KNdSe2 (R-3m): theory against experiment

Lattice constant c
- calculated, GGA-PBEsol: 22.51 Å
- measured: 22.793 Å (single crystal, 300 K, single-crystal X-ray diffraction)

Lattice constant a
- calculated, GGA-PBEsol: 4.283 Å
- measured: 4.313 Å (single crystal, 300 K, single-crystal X-ray diffraction)